Computed values

Formula; Space group; System; expt.; Theory; Remark; Result
Lu3Zr2N4; P-3m1; -; -; PET-OMAD-S (machine-learned potential); -; lowest optical phonon frequency at Γ (imaginary shown as negative) 65.65 cm⁻¹
Zr4CoPd; P4/mmm; -; -; TM; -; net magnetic moment μ 0.2 Bohr magnetons per atom
indium niobate (InNbO4); C2/m; -; -; PET-OMAD-S (machine-learned potential); -; elastic-constant Debye temperature T_D 387.9 K
NbPt; Pmma; [010], [001] shear strain component = +5.4%; -; rSCAN; -; "electronic density of states near the Fermi level (within about 0.2 eV) 0.851 states/eV per atom; mean Fermi velocity ⟨v_F⟩ 4.112 10⁵ m/s"
TiMnRhSi; F-43m; -; -; HSEsol; without LO-TO splitting; ω_max(Γ) 326 cm⁻¹
Ti8Mo2NiPt; I4/mmm; -; -; EAM (force field); without LO-TO splitting; ω_max(Γ) 291 cm⁻¹
Na2HgSiS2Se2; Fmm2; -; -; PET-MAD-S 1.6+D3(BJ) (machine-learned potential); -; lowest optical phonon frequency at Γ (imaginary shown as negative) 26.30 cm⁻¹
Ta2Pd; I4/mcm; -; -; PET-OMat-S (machine-learned potential); -; lowest optical phonon frequency at Γ (imaginary shown as negative) 70.38 cm⁻¹
RbCs2K2F5; C2/m; -; -; r2SCAN+rVV10; -; mixing energy relative to RbK4F5 and RbCs4F5 in the C2/m structure 16.27 meV/atom
NaFe2BiO6; R3; -; -; r2SCAN meta-GGA; -; "cell parameter a 5.377 angstrom; c-axis lattice parameter 13.04 angstrom; D_calc 6.705 g/cc; average nearest-neighbour interatomic distance 1.976 angstrom; average nearest-neighbor distance around Fe (CN = 6) 1.925 angstrom"
zinc molybdate (ZnMoO4); P2_1/c; -0.5% equibiaxial strain in (001); ZnMoO4 (P2/c): optical gap 3.17 eV (at an unstated temperature, by optical absorption, on a powder of microcrystals); HISS; -; calculated minimum direct energy gap 6.512 eV
monoclinic wolframite-type CuWO4; P2/c; -; -; vdW-DF-cx; "not the ground state; doubtful: the run may have ended in a false, metastable or unconverged electronic or spin state"; net magnetic moment μ 0.0 Bohr magnetons per atom
Sc4PSe3; Pm-3m; -2% equibiaxial strain in (111); -; GGA-PBEsol; without LO-TO splitting; ω_max(Γ) 305 cm⁻¹
NiTeSe; Pmn21; on the lattice of PdTeSe; -; r2SCAN meta-GGA; -; "electronic density of states near the Fermi level (within about 0.2 eV) 0.596 states/eV per atom; intraband plasma frequency ω_p (isotropic average) 3.341 eV; direction-averaged resistivity scaling figure of merit (ρ_0λ) 19.61 10⁻¹⁶ Ω m²"
K2SnHfSe4; P2/m; [100], [010] shear strain component = +1.12%; -; HISS+SOC; -; "calculated minimum direct energy gap 0.886 eV; total energy per atom referenced to zero strain 0.354 meV/atom; shearing stress (τ) 0.359 GPa"
Rb2SrMgBi2; P-4m2; on the lattice of Cs2SrMgBi2; -; DFT-LDA; -; lowest optical phonon frequency at Γ (imaginary shown as negative) 44.56 cm⁻¹